First-principles data

GaZr2 (I4/mmm) | rSCAN | average DOS within approximately ±0.2 eV of the Fermi level: 0.821 states/eV per atom | average Fermi velocity: 3.757 10⁵ m/s
MnTiBaAs2O (Pmmm) | BEEF-vdW | magnetic moment: 0.53 μ_B/atom
MnV3Ta2 (R-3m) | hybrid DFT (HSE06) (remark: without LO-TO splitting) | ω_max(Γ): 429 cm^-1
Ta2CN (P-3m1) | DFT (PBEsol) | theoretical energy gap: 0.00 eV
BaSiS3 (C2/m) | DFT (r2SCAN) | theoretical smallest valence-to-conduction band gap at the same k-point: 3.525 eV
Au3GeS4 (I-42m) | r2SCAN+SOC | theoretical energy gap: 0.00 eV
CuLaS2 (P-421m) | hybrid DFT (HSE06) | V/N: 23.5 Å3/atom; vs expt.: CuLaS2 (P21/c): volume 20.70 Å³/atom (diffraction)
NiHf2 (I4/mcm) | hybrid DFT (HSE06) | lowest zone-centre optic mode frequency (negative when imaginary): 91.04 cm^-1
W5Pt (Cmmm) | DFT (PBEsol) | theoretical density: 19.75 g/cm^3 | average nearest-neighbor distance: 2.705 Å | a-axis lattice constant: 4.331 Å | b-axis length: 13.02 Å | unit-cell parameter c: 3.323 Å | average distance from the W site to its first coordination shell: 2.889 Å
Mn6Ta3ZrHf2 (Cmmm) | PET-OMat-S (machine-learned potential) (remark: without LO-TO splitting) | ω_max(Γ): 260 cm^-1
In2Ba2O5 (P4/mmm) | DFT (r2SCAN) | electron effective mass m*: 0.22 m0
InB4P3As2 (R3m), at a pressure of 6 GPa | hybrid DFT (HSE06) | average DOS within approximately ±0.2 eV of the Fermi level: 0.108 states/eV per atom